formula, symmetry, case, method, remark, result, experimental value
triclinic Cs3Fe4P4O16, P1, -, DFT (r2SCAN), -, volumetric mass density 3.58 g cm⁻³; E_hull (compound itself excluded from the hull) 39 meV per atom; DOS at the Fermi level 0.46 per eV per atom, -
CsTiVF6, Imma, element: V, PBEsol+U+V, -, average Hubbard interaction ⟨U⟩ by the linear-response (LR) method 6.56 eV; average intersite interaction V with the ligands from linear-response theory 1.55 eV; d-orbital contribution to the valence band maximum from PBEsol+U+V 77 %, -
Ba3MgON2, P4/mmm, -, DFT (r2SCAN), -, net magnetic moment μ 0.00 μB/atom, -
trigonal Pb2BaF6, P3, -, DFT (r2SCAN), -, net magnetic moment μ 0.00 μB/atom, -
LaCu3Mn4O12, P1, -, DFT (r2SCAN), -, volumetric mass density 5.67 g cm⁻³; E_hull (compound itself excluded from the hull) 40 meV per atom; energy of cohesion 5.00 eV per atom, -
trigonal Ni11Mg, P-3m1, transition: Curie, "PBE force theorem, Monte Carlo", -, TC from force-theorem Jij 289 K, -
tetragonal Be2CoV, I4/mmm, -, DFT (r2SCAN), -, shear modulus 68 GPa; modulus of elasticity 179 GPa, -
TaBe2, Fd-3m, -, DFT (r2SCAN), -, volumetric mass density 9.59 g cm⁻³; E_hull (compound itself excluded from the hull) 31 meV per atom; energy of cohesion 5.40 eV per atom; DOS at the Fermi level 0.41 per eV per atom, density = 8.95 g/cm³ (given as specific gravity)
cubic NaZnF3 (sodium zinc fluoride), Im-3, -, DFT (r2SCAN), -, volumetric mass density 4.06 g cm⁻³; E_hull (compound itself excluded from the hull) 20 meV per atom; energy of cohesion 3.79 eV per atom, -
trigonal Zr3N2Se2I2, P-3m1, -, r²SCAN+rVV10, -, E_form -1.62 eV per atom, -
orthorhombic Ti2PaO2, Cmmm, -, DFT (r2SCAN), -, net magnetic moment μ 0.00 μB/atom, -
rhombohedral V4C3H2, R-3m, -, DFT (r2SCAN), -, E_form -0.50 eV per atom, -
tetragonal AlZn2AgTe4, I-4, -, HSEsol, -, theoretical electronic band gap 1.86 eV, -
triclinic CrMnF6, P-1, -, DFT (r2SCAN), -, E_form -2.94 eV per atom, -
tetragonal AlCaBO4, I-4, -, hybrid DFT (HSE06), -, volume per atom 11.1 A^3/atom, AlCaBO4 (Ccc2): volume = 12.89 Å³/atom (diffraction)
TiCoAs, P-62m, -, DFT (r2SCAN), -, E_form -0.72 eV per atom, -
monoclinic MnF3 (manganese(III) fluoride), C2/c, -, hybrid DFT (HSE06), -, volume per atom 13.6 A^3/atom, volume = 12.55 Å³/atom (diffraction)
NaCoS2, R-3m, start: r²SCAN, G₀W₀@r²SCAN, -, "minimum direct band gap Eg (G0W0 on r2SCAN) 1.65 eV; ΔEg (direct minus fundamental, G0W0 from r²SCAN) 0.11 eV", -
K3CuO3, P63/m, -, DFT (r2SCAN), -, volume per atom 19.8 A^3/atom, -
monoclinic CrLiF4, P2/c, -, r²SCAN+U, -, theoretical lowest direct bandgap 3.52 eV, -
Y3SiTe6, P-1, -, r²SCAN+rVV10, -, volumetric mass density 5.19 g cm⁻³; E_hull (compound itself excluded from the hull) 11 meV per atom; energy of cohesion 4.57 eV per atom, -
MgGeAs2, I-42d, -, hybrid DFT (HSE06), -, theoretical electronic band gap 1.57 eV, -
orthorhombic ordered Ga0.6Al0.4As, Imm2, -, hybrid DFT (HSE06), -, theoretical electronic band gap 1.90 eV, "Ga0.6Al0.4As (alloy, F-43m): band gap = 1.92 eV (film, 296 K, band-edge photoluminescence peak energy, composition by AES)"
monoclinic Mo5Li4O10, C2/m, -, r²SCAN+U, -, theoretical lowest direct bandgap 1.20 eV, -
orthorhombic BaLi2Ge, Pmmn, -, DFT (r2SCAN), -, volumetric mass density 3.71 g cm⁻³; E_hull (compound itself excluded from the hull) -22 meV per atom; energy of cohesion 2.74 eV per atom; DOS at the Fermi level 0.08 per eV per atom, -
orthorhombic Be2LiRbO3, Cmcm, -, r²SCAN+rVV10, -, volume per atom 15.1 A^3/atom, -
LiCaP, Pnma, "gap: HSE06, wavelength: 589, thickness: 500", DFT (r2SCAN), -, theoretical Kane energy at the minimum direct band gap 0.00 eV, -
trigonal Be2Cl3F, P-31m, -, r²SCAN+rVV10, -, volumetric mass density 2.07 g cm⁻³; energy of cohesion 4.24 eV per atom, -
triclinic Ga5Dy2Ge7, P1, -, DFT (r2SCAN), 4f moments left out, net magnetic moment μ 0.00 μB/atom, -
hexagonal GaBaGe, P6_3/mmc, -, DFT (r2SCAN), -, volumetric mass density 5.56 g cm⁻³; E_hull (compound itself excluded from the hull) -6 meV per atom; energy of cohesion 3.57 eV per atom; DOS at the Fermi level 0.45 per eV per atom, -
"rhombohedral Mn3O4 (manganese(II,III) oxide)", R-3m, element: Mn, PBEsol+U+V (U and V by linear response), -, energy gap at the PBEsol+U+V level 1.01 eV, -
Mg(NO3)2, Pa-3, -, DD-r²SCANH, -, theoretical electronic band gap 8.94 eV, -